DFT results

MACE-MPA-0 (machine-learned potential) predicts that Al1 O3 Y1 (P63cm, #185) has a mean atomic volume of 12 Å3/atom. Experiment gives Al1 O3 Y1 (P63/mmc) a volume of 12.34 Å³/atom (diffraction).